Crystal  Symmetry  Theory  Result  experiment
WO<sub>3</sub>  R3c  r2SCAN+U  V/N 13.3 Å³ per atom  WO3 (P21/c): volume = 13.22 Å³/atom (diffraction)
Ag15B16BrO32  P1  r2SCANh  calculated band-gap energy (incl. SOC) 2.57 eV; calculated density 4.21 g/cm^3; formation energy with respect to competing phases 89 meV atom⁻¹  -
ThPt<sub>3</sub>  Cmcm  DFT-r2SCAN  magnetic moment 0.00 μ_B/atom  -
Ti<sub>3</sub>S<sub>7</sub>  P-3  r2SCAN+rVV10  heat of formation -1.17 eV atom⁻¹  -